With HSE06+BSE, we obtain for KLuF₄ in P4/mmm, no. 123 (remark: doubtful) a binding energy of the lowest direct exciton of 4.126 eV and an energy of the lowest bright exciton of 5.155 eV. With HSE06+BSE, we obtain for HZO in Pm, no. 6 (3/3 superlattice) a binding energy of the lowest direct exciton of 0.564 eV and a refractive index at 589 nm with excitons of 2.281. Calculations on KLaF₄ in P4/mmm, no. 123 with HSE06+BSE (remark: doubtful) yield a binding energy of the lowest direct exciton of 2.362 eV, an energy of the lowest bright exciton of 7.093 eV, an onset of strong absorption (10 per μm) of 6.949 eV, a reflectance at 589 nm of 5.055 % and a refractive index at 589 nm of 1.580. With G0W0+BSE, we obtain for rock-salt CaO in Fm-3m a binding energy of the lowest direct exciton of 0.476 eV, an energy of the lowest bright exciton of 5.984 eV and a refractive index at 589 nm with excitons of 1.944. In experiments on it, the refractive index is 1.84 (lime, cubic, at 589 nm). With HSE06+BSE, we obtain for delafossite copper scandium oxide in R-3m, no. 166 a binding energy of the lowest direct exciton of 0.309 eV, an energy of the lowest bright exciton of 3.324 eV, an onset of strong absorption (10 per μm) of 3.151 eV, a reflectance at 589 nm of 17.98 % and a refractive index at 589 nm of 2.473. In experiments on it, the exciton binding is 0.38 eV (the top of a reported range from 0.3 eV). With HSE06+BSE, we obtain for zinc cyanamide in R-3m, no. 166 a binding energy of the lowest direct exciton of 0.376 eV, a reflectance at 589 nm of 14.12 % and a refractive index at 589 nm of 2.204. With HSE06+BSE, we obtain for AgCuY₂O₄ in P-6m2, no. 187 (1/1 superlattice) (remark: doubtful: the reference from which the result counts may be unsound) a binding energy of the lowest direct exciton of 0.723 eV. With HSE06+BSE, we obtain for barium zincate in R-3m, no. 166 a binding energy of the lowest direct exciton of 1.648 eV, an energy of the lowest bright exciton of 3.463 eV, an onset of strong absorption (10 per μm) of 3.331 eV, a reflectance at 589 nm of 10.63 % and a refractive index at 589 nm of 1.967. With G0W0+BSE, we obtain for SiGeO₄ in P222₁, no. 17 (4/4 superlattice) a binding energy of the lowest direct exciton of 1.403 eV, an energy of the lowest bright exciton of 6.378 eV and a refractive index at 589 nm with excitons of 1.554. Calculations on RbHSO3 in P-1 with HSE06+BSE yield a binding energy of the lowest direct exciton of 2.272 eV, an energy of the lowest bright exciton of 4.402 eV and a refractive index at 589 nm with excitons of 1.678. Calculations on zirconium germanate in I4₁/a, no. 88 with HSE06+BSE yield a binding energy of the lowest direct exciton of 0.478 eV, an energy of the lowest bright exciton of 5.415 eV, an onset of strong absorption (10 per μm) of 5.306 eV, a reflectance at 589 nm of 13.96 % and a refractive index at 589 nm of 2.193. Calculations on a sheet of Sb2SSe2 with HSE06+BSE yield a binding energy of the lowest direct exciton of 0.267 eV and an energy of the lowest bright exciton of 1.188 eV.